Simulation summary

compound & symmetry & case & method & remark & result & experiment \\
\hline
Co$_2$AlGa$_2$ intermetallic & P$\bar{3}$m1, #164 & - & PBEsol & without LO-TO splitting & highest zone-center phonon frequency 380 cm⁻¹ & - \\
barium chromium sulfide BaCrS$_2$ & P4/nmm, #129 & moments alternating up-down-up-down & r2SCAN & - & calculated band gap 0.22 eV & - \\
Ca$_3$NiN$_2$O & P4/mmm, #123 & - & PBEsol & not the ground state & density of states within about 0.2 eV of the Fermi level 0.280 states/eV per atom; spin polarisation near the Fermi level -27.08 %; largest spin moment on one atom 0.892 μB & - \\
La$_2$PtNi$_3$ intermetallic & R$\bar{3}$m, #166 & - & SG4 & - & density of states within about 0.2 eV of the Fermi level 0.568 states/eV per atom & - \\
BaCaHgP2 & Cmc21 & - & PBEsol+D3 & - & calculated smallest direct gap 0.541 eV & - \\
scandium indium gallium nitride Sc$_3$In$_2$Ga$_2$N$_7$ & R3m, #160 & - & MACE-MPA-0 (machine-learned potential) & - & elastic constant C44 74.41 GPa; Poisson's ratio (Hill average) 0.294; longitudinal speed of sound in a polycrystal 6.871 km/s; transverse speed of sound in a polycrystal 3.712 km/s; elastic Debye temperature 548.5 K & - \\
SrAu$_2$In$_2$ intermetallic & P4/nmm, #129 & - & PBEsol & - & volume 24.4 Å³ per atom & SrAu2In2 (Pnma): volume = 24.10 Å³/atom (273 K, diffraction) \\
yttrium arsenide Y$_2$As & P4/nmm, #129 & - & r2SCAN & - & volume 24.8 Å³ per atom & - \\